{"compound": "Cu6MnO8", "space_group": "R-3m", "system": "on the lattice of Ni6MnO8", "method": "PBE", "electronic DOS in a window of about ±0.4 eV centered on the Fermi energy [states/eV per atom]": 0.524, "spin polarisation near the Fermi level [%]": -0.27}
{"compound": "ordered Sn₀.₃₁₂₅Ge₀.₆₈₇₅", "space_group": "Pmm2", "method": "LDA", "electronic DOS in a window of about ±0.4 eV centered on the Fermi energy [states/eV per atom]": 0.062}
{"compound": "GaNbTe4", "space_group": "P2/m", "method": "r²SCAN+D3(BJ)", "electronic DOS in a window of about ±0.4 eV centered on the Fermi energy [states/eV per atom]": 0.461}
{"compound": "delta-molybdenum mononitride", "space_group": "P6₃mc", "system": "-1% uniaxial strain along [0001]", "method": "r2SCAN", "remark": "doubtful: the average over energy may be far from the value at the Fermi level itself, and can even change the other way", "electronic DOS in a window of about ±0.4 eV centered on the Fermi energy [states/eV per atom]": 0.358}
{"compound": "Ga₄N₃P", "space_group": "P3m1", "method": "PBE+D3(BJ)", "remark": "doubtful", "electronic DOS in a window of about ±0.4 eV centered on the Fermi energy [states/eV per atom]": 0.371}
{"compound": "Hf-Mn-Sn compound HfMn₆Sn₆", "space_group": "P6/mmm", "system": "-0.75% biaxial strain in the (0001) plane", "method": "WC", "electronic DOS in a window of about ±0.4 eV centered on the Fermi energy [states/eV per atom]": 0.541, "spin polarisation near the Fermi level [%]": -2.72, "largest local spin magnetic moment μ_spin [Bohr magnetons]": 2.336, "measured": "unstrained HfMn6Sn6 (P6/mmm): ordered moment 2.18 μB (powder, for Mn, 2 K, neutron diffraction)"}
{"compound": "Ge₉Sn₂Si", "space_group": "Cm", "system": "+1.5% uniaxial strain along [001]", "method": "LDA", "electronic DOS in a window of about ±0.4 eV centered on the Fermi energy [states/eV per atom]": 0.059, "E_strain [meV/atom]": 1.787, "stress along the uniaxial loading direction (positive for tension) [GPa]": 1.597}
{"compound": "W₂NbMoGe₂Si₆", "space_group": "Pm", "method": "PBEsol", "electronic DOS in a window of about ±0.4 eV centered on the Fermi energy [states/eV per atom]": 0.235}
{"compound": "vanadium niobium carbide VNbC₂", "space_group": "P4/mmm", "method": "PBEsol", "electronic DOS in a window of about ±0.4 eV centered on the Fermi energy [states/eV per atom]": 0.497, "total energy with respect to the R-3m-ordered phase [meV/atom]": 38.53}
{"compound": "Pt3Pd5Si8", "space_group": "Pm", "system": "+3.6% shear strain between [001] and [010]", "method": "PBEsol", "electronic DOS in a window of about ±0.4 eV centered on the Fermi energy [states/eV per atom]": 0.258, "E_strain [meV/atom]": 5.215, "τ [GPa]": 3.158}
{"compound": "La3Ti2AlO9", "space_group": "P-3m1", "system": "+1.5% shear strain between [0001] and [11-20]", "method": "PBE", "electronic DOS in a window of about ±0.4 eV centered on the Fermi energy [states/eV per atom]": 0.388, "spin polarisation near the Fermi level [%]": 12.51, "largest local spin magnetic moment μ_spin [Bohr magnetons]": 0.323, "E_strain [meV/atom]": 0.641, "τ [GPa]": 1.133}
{"compound": "hafnium vanadium sulfide Hf₃VS₈", "space_group": "P2/m", "method": "PBE+D3(BJ)", "electronic DOS in a window of about ±0.4 eV centered on the Fermi energy [states/eV per atom]": 0.291, "spin polarisation near the Fermi level [%]": 76.60, "largest local spin magnetic moment μ_spin [Bohr magnetons]": 1.057}
{"compound": "VGeSi", "space_group": "P4mm", "method": "PBEsol", "electronic DOS in a window of about ±0.4 eV centered on the Fermi energy [states/eV per atom]": 0.450}
{"compound": "hafnium tungsten aluminum carbide Hf₃W₃Al₂C₄", "space_group": "P3m1", "method": "vdW-DF-cx", "electronic DOS in a window of about ±0.4 eV centered on the Fermi energy [states/eV per atom]": 0.408}
{"compound": "Ti3VO8", "space_group": "P-4m2", "method": "LDA", "remark": "doubtful: the average over energy may be far from the value at the Fermi level itself, and can even change the other way", "electronic DOS in a window of about ±0.4 eV centered on the Fermi energy [states/eV per atom]": 0.247, "spin polarisation near the Fermi level [%]": 82.58}
{"compound": "Hf2TiTaO8", "space_group": "P2", "method": "WC", "remark": "doubtful", "electronic DOS in a window of about ±0.4 eV centered on the Fermi energy [states/eV per atom]": 0.305, "spin polarisation near the Fermi level [%]": 76.16}
{"compound": "Mn3PtNi8", "space_group": "P4/mmm", "system": "+3.6% biaxial strain in the (001) plane, other dimensions held", "method": "PBE", "electronic DOS in a window of about ±0.4 eV centered on the Fermi energy [states/eV per atom]": 1.042, "spin polarisation near the Fermi level [%]": -15.66, "largest local spin magnetic moment μ_spin [Bohr magnetons]": 3.540, "E_strain [meV/atom]": 33.26, "avg. in-plane stress (+ = tension) [GPa]": 11.53}
{"compound": "ordered NbSSe₀.₅Te₀.₅", "space_group": "P3m1", "system": "P3m1 order with 27% unlike pairs", "method": "PBEsol", "remark": "doubtful", "electronic DOS in a window of about ±0.4 eV centered on the Fermi energy [states/eV per atom]": 0.784}
{"compound": "platinum nickel silicide Pt₃NiSi₄", "space_group": "P2₁/m", "system": "+1.2% shear strain between [100] and [010]", "method": "PBEsol", "electronic DOS in a window of about ±0.4 eV centered on the Fermi energy [states/eV per atom]": 0.263, "E_strain [meV/atom]": 0.486, "τ [GPa]": 0.930}
{"compound": "modified-fluorite ruthenia", "system": "at 6 GPa", "method": "SCAN", "electronic DOS in a window of about ±0.4 eV centered on the Fermi energy [states/eV per atom]": 0.475}
{"compound": "perovskite YVO₃", "space_group": "Pnma", "method": "PBE", "electronic DOS in a window of about ±0.4 eV centered on the Fermi energy [states/eV per atom]": 0.491, "spin polarisation near the Fermi level [%]": 99.58, "largest local spin magnetic moment μ_spin [Bohr magnetons]": 1.471, "measured": "ordered moment 1.6 μB (distorted perovskite, below 71 K, for V, neutron scattering)"}
{"compound": "nickel aluminum germanide Ni₉Al₂Ge", "space_group": "P4/mmm", "method": "PBEsol", "remark": "doubtful", "electronic DOS in a window of about ±0.4 eV centered on the Fermi energy [states/eV per atom]": 0.773, "spin polarisation near the Fermi level [%]": -23.22}
{"compound": "Co-Ni-Al compound CoNiAl₂", "space_group": "P3m1", "method": "PBEsol", "electronic DOS in a window of about ±0.4 eV centered on the Fermi energy [states/eV per atom]": 0.751, "spin polarisation near the Fermi level [%]": -25.51, "largest local spin magnetic moment μ_spin [Bohr magnetons]": 1.765}
{"compound": "NiIn4", "space_group": "Ccce", "system": "-1% biaxial strain in the (001) plane", "method": "PBE", "electronic DOS in a window of about ±0.4 eV centered on the Fermi energy [states/eV per atom]": 0.502}
{"compound": "Sc-Pt-Cd-Zn compound Sc₂PtCdZn₂", "space_group": "Amm2", "system": "+2.4% shear strain between [100] and [010]", "method": "PBEsol", "electronic DOS in a window of about ±0.4 eV centered on the Fermi energy [states/eV per atom]": 0.745, "E_strain [meV/atom]": 1.507, "τ [GPa]": 1.209}
{"compound": "TiMo₂SiC₄", "space_group": "P3m1", "system": "P3m1 order with 10% unlike pairs", "method": "optB86b-vdW", "electronic DOS in a window of about ±0.4 eV centered on the Fermi energy [states/eV per atom]": 0.471}
{"compound": "Ru3RhCo2Al6", "space_group": "Cm", "system": "-2.4% biaxial strain in the (001) plane", "method": "PBEsol", "remark": "doubtful", "electronic DOS in a window of about ±0.4 eV centered on the Fermi energy [states/eV per atom]": 0.455}
{"compound": "indium copper oxide In₃Cu₅O₄", "space_group": "Pm", "method": "PBE", "electronic DOS in a window of about ±0.4 eV centered on the Fermi energy [states/eV per atom]": 0.117}
{"compound": "CrMoN2", "space_group": "Cc", "method": "PBE", "remark": "doubtful", "electronic DOS in a window of about ±0.4 eV centered on the Fermi energy [states/eV per atom]": 0.527}
{"compound": "Cu3Se2Te", "space_group": "P3m1", "method": "PBEsol", "electronic DOS in a window of about ±0.4 eV centered on the Fermi energy [states/eV per atom]": 0.345}
{"compound": "ordered Pd₂Ge₀.₇₅Si₀.₂₅", "space_group": "P-6m2", "system": "on the lattice of Ni8Ge3Si", "method": "PBEsol", "electronic DOS in a window of about ±0.4 eV centered on the Fermi energy [states/eV per atom]": 0.315}
{"compound": "Au-In-Sn compound Au₉In₂Sn", "space_group": "P-3m1", "method": "SCAN", "electronic DOS in a window of about ±0.4 eV centered on the Fermi energy [states/eV per atom]": 0.315}